Calculated properties

We ran rev-vdW-DF2 on a thin (110)-oriented layer of TiNb (slab thickness of about 10 Å) and found that its vacuum work function is 4.85 eV.
When CdPd8Te6 (space group Cm, monoclinic) (two dopants in close proximity) is calculated with HSE06, the density of states N(E) averaged over approximately E_F ± 0.4 eV is 0.384 states/eV per atom.
We ran LDA on a NiBi3(010) slab (space group Pnma, orthorhombic) (6.1 Å thick film) and found that its vacuum work function is 4.24 eV.
When SiSe2 (space group P21/c, monoclinic) is calculated with PBEsol (remark: doubtful: it includes the strain energy of another functional's geometry), the formation energy is -0.37 eV per atom. Experimentally, SiSe2 (Ibam) has a formation enthalpy of -180 kJ/mol (298 K, thermochemical tables).
We ran r²SCAN on a H-on-O substitution (site 3 of 8) in SiO2 (space group P1, triclinic) (1 out of 32) and found that its net spin magnetization integrated over the cell is 1 Bohr magnetons and its maximum spin magnetic moment on a single atom is 0.298 Bohr magnetons.
We ran HSE06 on a neutral missing W atom in ZrNbW4 (space group F-43m, cubic) (cell size N_atoms = 24) and found that its density of states N(E) averaged over approximately E_F ± 0.4 eV is 0.463 states/eV per atom.
We ran LDA on a Ti-on-Nb substitution in 2H-NbSe2 (1 out of 8) and found that its density of states N(E) averaged over approximately E_F ± 0.4 eV is 0.734 states/eV per atom, its net spin magnetization integrated over the cell is 0.001 Bohr magnetons and its maximum spin magnetic moment on a single atom is 0.001 Bohr magnetons.
When a neutral Ge-on-Nb antisite defect (6-fold site) in Nb3Ge2 (space group P4/mbm, tetragonal) (cell size N_atoms = 30) is calculated with HISS, the density of states N(E) averaged over approximately E_F ± 0.4 eV is 0.362 states/eV per atom.
When a Sc3NiAl5(10-10) slab (space group P-62m, hexagonal) (11.6 Å thick film) is calculated with HSE06 (remark: doubtful: it includes the strain energy of another functional's geometry), the surface energy σ is 1.65 J/m2.
When a free-standing 2D crystal of PtTeCl2 (space group P-1, triclinic) (1 monolayer) is calculated with vdW-DF-cx, the EA is 5.42 eV.
When a vanadium-on-Mo substitution in Mo2Cr3Fe (space group R-3m, rhombohedral) (1 out of 8) is calculated with r²SCAN, the density of states N(E) averaged over approximately E_F ± 0.4 eV is 1.292 states/eV per atom.
We ran r²SCAN on a neutral La vacancy in antiperovskite La3InO (space group Pm-3m) (40-atom cell, from the pure elements) and found that its E_form is 1.54 eV.
When a neutral missing As atom in SrBeAsH (space group P3m1, trigonal) (cell size N_atoms = 36) is calculated with PBEsol (remark: doubtful), the net spin magnetization integrated over the cell is 0.098 Bohr magnetons and the maximum spin magnetic moment on a single atom is 0.002 Bohr magnetons.
When the (10-10) surface of TaCrN (space group P31m) (13.1 Å film) is calculated with r²SCAN (remark: doubtful), the average nearest-neighbor distance ⟨d_NN⟩ is 2.003 Å, the slab thickness between the outermost nuclei is 11.89 Å and the min. internuclear distance is 1.899 Å.
When a neutral O vacancy (site 3 of 4) in PbSeO4 (space group P21/c) (24-atom cell, from the pure elements) is calculated with mBEEF (remark: doubtful: it includes the strain energy of another functional's geometry), the E_form is 1.01 eV.
We ran optB86b-vdW on Mn2CoBi3S6 (space group C2/m, monoclinic) (remark: doubtful: it includes the strain energy of another functional's geometry) and found that its formation energy is -0.51 eV per atom.
We ran MS0 on Rb5AgO2S (space group P4/mmm, tetragonal) and found that its formation energy is -1.06 eV per atom.
When a (001) film of Ta3Mo4 (about 11 Å thick ({100} on the underlying cubic axes)) is calculated with r²SCAN, the vacuum work function is 3.83 eV.
We ran rVV10 on a neutral As vacancy (next to 3 Ga and 1 In) in InGa3As3Sb (space group Pm) (32-atom cell) and found that its calculated energy of the lowest unoccupied state relative to the highest occupied state is 0.000 eV.
When a β-OsP4(001) slab (18.7 Å thick film) is calculated with LDA, the calculated minimum direct band gap is 0.433 eV. Experimentally, bulk OsP4 (h, triclinic, P-1) has a band gap of 0.6 eV (powder, 450 to 500 K, thermal gap, twice the resistivity activation energy, resistivity vs temperature).
When Y4N2S2Se (space group C2/m, monoclinic) is calculated with HSE06, the a is 12.97 Å, the cell length b is 3.843 Å, the c is 10.01 Å, the volumetric mass density is 4.470 g cm⁻³, the average nearest-neighbor distance ⟨d_NN⟩ is 2.367 Å and the interaxial angle β in the conventional cell is 128.3 degrees.
When neutral O in an interstitial position in Pt3Ni5 (space group Cmmm, orthorhombic) (cell size N_atoms = 32) is calculated with HSE06 (remark: doubtful), the net spin magnetization integrated over the cell is 26.52 Bohr magnetons.
We ran r²SCAN on a Ca2Ni2GaC(100) slab (space group Immm, orthorhombic) (8.0 Å thick film) and found that its surface energy σ is 1.44 J/m2.
We ran vdW-DF-C09 on AgNCO (space group P21/m, monoclinic) (remark: doubtful) and found that its conduction-band effective mass is 2.02 m₀.